{"compound": "monoclinic Li2 Nb1 O6 Ta1", "space_group": "C2/m", "method": "HSE06", "calculated band gap [eV]": 5.19}
{"compound": "CrB-type VB", "space_group": "Cmcm", "system": "(001) surface, 7.4 Å film", "measured": "bulk VB (Cmcm): band gap = 0 eV (metallic, no gap)", "method": "LDA", "calculated band gap [eV]": 0.00}
{"compound": "monoclinic As1 Ga2 P1(110) surface", "space_group": "C2/m", "system": "d_slab = 7.6 Å", "measured": "bulk As1 Ga2 P1 (alloy, F-43m): band gap = 2.0 eV (300 K)", "method": "SCAN", "calculated band gap [eV]": 0.00}
{"compound": "ferroelectric LiNbO3(11-20) surface", "system": "d_slab = 7.8 Å", "measured": "bulk LiNbO3 (R3c): band gap = 4.0 eV (approximate)", "method": "HSE06@PBE", "calculated band gap [eV]": 4.92}
{"compound": "trigonal Ca2 H1 N1(11-20) surface", "space_group": "P-3m1", "system": "d_slab = 3.5 Å", "method": "HSE06", "calculated band gap [eV]": 0.77}
{"compound": "monoclinic Ge5 S3 Se5 Sn3", "space_group": "Pm", "system": "two-dimensional (2D) nanosheet, 1L", "method": "rev-vdW-DF2", "calculated band gap [eV]": 0.82}
{"compound": "tetragonal GeO2(100) surface", "system": "d_slab = 11.1 Å", "measured": "bulk GeO2 (rutile, P42/mnm): band gap = 4.68 eV", "method": "HSE06@PBE", "calculated band gap [eV]": 3.82}
{"compound": "trigonal S6 Sn1 Ta1 V1", "space_group": "P312", "method": "r²SCAN", "calculated band gap [eV]": 0.00}